Computed values

crystal	symmetry	case	method	remark	B0 [GPa]	experiment
FeNi4	I4/m	-	PBEsol	-	224	-
Zn₂HgCdTe₄	Aem2	Cm ordering, 62% unlike pairs	Stillinger-Weber (force field)	-	48	-
Mg₃CdS₃Te	R3m	-	N12	-	52	-
Cu2CrSiSe4	I-42m	-	PET-OMat-S (machine-learned potential)	-	60	-
TiS₂	P6₃mc	-	rev-vdW-DF2	-	39	TiS2 (P-3m1): bulk modulus 45.9 GPa (by x-ray diffraction under pressure)
PbMn₃	Pm3̄m	-	PBEsol	not the ground state	106	-
Pd₃Co₈	C2/m	-	EAM (force field)	-	176	-
Pd6Au5Cd	P2/m	-	PBEsol	-	180	-